Calculated properties

formula & space group & system & method & remark & result & experimental value \\
\hline
ordered Sn0.3125Ge0.6875 & Pmm2 & -1.5% biaxial strain in the (010) plane & GGA-PBEsol & - & lattice constant a 4.145 Å; lattice constant b 17.03 Å; lattice constant c 5.864 Å; density 5.587 g/cm³; mean distance to the nearest neighbour 2.501 Å; shortest distance from Sn to its first shell of neighbours 2.603 Å & - \\
C40 TaSi2 & - & +3% uniaxial strain along [1-100] & SCAN & - & volume 14.6 Å³ per atom & unstrained TaSi2 (P6422): volume = 14.47 Å³/atom (diffraction) \\
NbPO5 & P4/nmm & - & GGA-PBE & - & lowest optical phonon at the zone centre (negative if imaginary) 55.83 cm⁻¹ & - \\
TiReSe4 & P-6m2 & - & revPBE & - & net magnetic moment 0.00 μB per atom & - \\
CdZnSe2 & P-4m2 & - & PET-OMAD-S (machine-learned potential) & without LO-TO splitting & highest zone-center phonon frequency 201 cm⁻¹ & - \\
ordered SnS0.25Se0.25Te0.5 & P2/m & on the lattice of Pb4SSeTe2 & GGA-PBE & - & mean distance to the nearest neighbour 3.115 Å; mean distance from the Sn site to its 6 nearest neighbours 3.172 Å & - \\
In2AlSbAs2 & I-4m2 & - & PET-MAD-S 1.6 (machine-learned potential) & - & elastic constant C44 35.65 GPa; Poisson's ratio (Hill average) 0.292; Vickers hardness (empirical estimate) 4.127 GPa; longitudinal speed of sound in a polycrystal 4.247 km/s; transverse speed of sound in a polycrystal 2.303 km/s; elastic Debye temperature 250.9 K & - \\
MnNiSeTe & P3m1 & - & GGA-PBE & - & density 7.089 g/cm³; mean distance to the nearest neighbour 2.623 Å; lattice constant a 3.894 Å; lattice constant c 5.712 Å; mean distance from the Ni site to its 7 nearest neighbours 2.633 Å & - \\
ordered Ta0.5Nb0.5 & Cmmm & - & GGA-PBEsol & - & density of states within about 0.2 eV of the Fermi level 1.380 states/eV per atom; mean Fermi velocity 5.454 10⁵ m/s & - \\
Al & Fm-3m & - & TPSS & - & density of states at the Fermi level 0.411 states/eV per atom; mean Fermi velocity 14.14 10⁵ m/s; shear modulus (Hill average) 34.66 GPa; Young's modulus (Hill average) 91.80 GPa; elastic constant C11 125.5 GPa; elastic constant C12 67.81 GPa & shear modulus = 25 GPa (fcc, 298 K), Young's modulus = 69 GPa (293 K), C11 = 108.2 GPa (fcc), C12 = 61.3 GPa (cubic, single crystal, 298 K) \\
AlB3P4 & P-43m & - & GGA-PBE & - & calculated smallest direct gap 0.953 eV & - \\
SiSn & Imm2 & - & GFN1-xTB (tight binding) & - & volume 27.1 Å³ per atom & - \\
Pb3HgSe4 & R-3m & - & MACE-MPA-0 (machine-learned potential) & - & formation energy -0.44 eV per atom & - \\
ordered CuS0.5Se0.5 & R3m & - & MACE-MPA-0 (machine-learned potential) & without LO-TO splitting & highest zone-center phonon frequency 282 cm⁻¹ & - \\
Al2NP & R3m & -0.8% uniaxial strain along [1-100] & r²SCAN & - & lowest optical phonon at the zone centre (negative if imaginary) 160.8 cm⁻¹ & - \\
fluorite-type NiSi2 & - & -1.6% biaxial strain in the (110) plane & GGA-PBE & - & volume 13.2 Å³ per atom & unstrained NiSi2 (Fm-3m): volume = 13.17 Å³/atom (diffraction) \\